{"formula": "Mo2Ti3Si2C7", "sg": "R3m, no. 160", "case": "(0001) plane strained biaxially by -2.25%", "xc": "DFT-PBEsol", "remark": "without LO-TO splitting", "highest zone-center phonon frequency [cm-1]": 810}
{"formula": "NiSc", "sg": "Pm-3m", "xc": "DFT-r2SCAN", "volume [Å³/atom]": 16, "expt.": "volume = 15.94 Å³/atom (diffraction)"}
{"formula": "Ti2AgPdGa2", "sg": "P-6m2", "xc": "DFT-r2SCAN", "volume [Å³/atom]": 16}
{"formula": "ZnRu2La2", "sg": "Immm, no. 71", "xc": "DFT-r2SCAN", "theoretical band gap [eV]": 0.0}
{"formula": "Be2Li3NaS4", "sg": "Cm, no. 8", "case": "P = 8 GPa", "xc": "DFT-HSE06", "longest distance from S to its first shell of neighbours [Å]": 2.101, "change in volume [%]": -12.61}
{"formula": "Nb2MoO8", "sg": "Cmm2", "xc": "DFT-r2SCAN", "remark": "without LO-TO splitting", "highest zone-center phonon frequency [cm-1]": 951}
{"formula": "Cd2Pb2S3Te", "sg": "Cm, no. 8", "case": "uniaxial [010] strain of +1.6%, laterally clamped", "xc": "PBE0", "theoretical smallest direct gap [eV]": 2.382}
{"formula": "Zn2MgBeTe4", "sg": "P-42m, no. 111", "xc": "TM", "formation energy [eV/atom]": -0.4}